Within DFT (r2SCAN), Sc4RuFe in I422 (at 4 GPa) is found to have a density of electronic states g(E) within roughly 0.2 eV on either side of the Fermi level of 0.763 states/eV per atom, a Voigt–Reuss–Hill shear modulus of 30.03 GPa, a Hill Young's modulus E_H of 82.60 GPa, an elastic modulus C11 of 164.1 GPa, an elastic modulus C12 of 98.02 GPa and an elastic modulus C13 of 69.15 GPa.

Within DFT-PBEsol, orthorhombic CoPt₂Cu₃ in Pmmm ((001)-plane biaxial strain: +1.5%, cell clamped out of plane) is found to have a density of electronic states g(E) within roughly 0.2 eV on either side of the Fermi level of 0.740 states/eV per atom, an electron spin polarization in an energy window around E_F of -48.94 %, a highest spin moment of any atom of 1.899 μB, a μ_orb of the most magnetic element of 0.027 μB, an E_strained − E_unstrained of 7.742 meV/atom and a mean in-plane normal stress in the tension-positive convention of 6.599 GPa.

Within DFT-PBEsol, cubic Ir₇Sb in Fm-3m is found to have a density of electronic states g(E) within roughly 0.2 eV on either side of the Fermi level of 0.779 states/eV per atom, a Voigt–Reuss–Hill shear modulus of 172.8 GPa, a Hill Young's modulus E_H of 442.6 GPa, an elastic modulus C11 of 519.8 GPa, an elastic modulus C12 of 244.9 GPa and an elastic modulus C44 of 201.3 GPa.

C15 ZrCr₂ in Fd-3m ((111) in-plane biaxial strain of -1.5%) was studied in DFT (r2SCAN), where its density of electronic states g(E) within roughly 0.2 eV on either side of the Fermi level equals 0.612 states/eV per atom, its E_strained − E_unstrained equals 5.201 meV/atom and its mean in-plane normal stress in the tension-positive convention equals -3.908 GPa.

Within DFT (r2SCAN), tetragonal Ca₂NiAu₃Ga₄ in P-4m2 ((100) in-plane biaxial strain of +1.2%) is found to have a density of electronic states g(E) within roughly 0.2 eV on either side of the Fermi level of 0.440 states/eV per atom and a mean in-plane normal stress in the tension-positive convention of 1.536 GPa.

rhombohedral Cu₂NiSn in R3m (at p = 2.5 GPa) was studied in EV93, where its density of electronic states g(E) within roughly 0.2 eV on either side of the Fermi level equals 0.407 states/eV per atom.

Within MVS, monoclinic VRe in P2₁/m is found to have a density of electronic states g(E) within roughly 0.2 eV on either side of the Fermi level of 0.516 states/eV per atom and a mean Fermi velocity ⟨v_F⟩ of 5.405 10⁵ m/s.

As measured, NpIr2 (Fd-3m) has an ordered moment of 0.6 μB (polycrystal, for Np, 237Np Mössbauer hyperfine field). Within PBEsol+SOC, NpIr2 in Fd-3m is found to have a density of electronic states g(E) within roughly 0.2 eV on either side of the Fermi level of 2.028 states/eV per atom, a highest spin moment of any atom of 2.778 μB and a maximum magnitude of the site-projected orbital moment of 2.457 μB.

infinite-layer GdNiO₂ (at p = 4 GPa) was studied in DFT-PBEsol, where its density of electronic states g(E) within roughly 0.2 eV on either side of the Fermi level equals 0.351 states/eV per atom, its mean Fermi velocity ⟨v_F⟩ equals 4.406 10⁵ m/s, its electron spin polarization in an energy window around E_F equals -7.01 % and its highest spin moment of any atom equals 6.848 μB.

LaLuCu2O5 in Cm (+3.6% uniaxial strain along [010]) was studied in DFT (r2SCAN), where its density of electronic states g(E) within roughly 0.2 eV on either side of the Fermi level equals 0.256 states/eV per atom, its E_strained − E_unstrained equals 8.186 meV/atom and its applied uniaxial stress (σ > 0 for tension) equals 5.429 GPa.

Within AM05, tetragonal BaIn₆Sn₂ in P4/mmm (remark: doubtful) is found to have a density of electronic states g(E) within roughly 0.2 eV on either side of the Fermi level of 0.660 states/eV per atom.

tetragonal Lu₃PdNi₂ in P4/mmm ((100)-plane biaxial strain: +2%, cell clamped out of plane) was studied in r²SCAN+rVV10, where its density of electronic states g(E) within roughly 0.2 eV on either side of the Fermi level equals 0.596 states/eV per atom, its E_strained − E_unstrained equals 10.97 meV/atom and its mean in-plane normal stress in the tension-positive convention equals 4.692 GPa.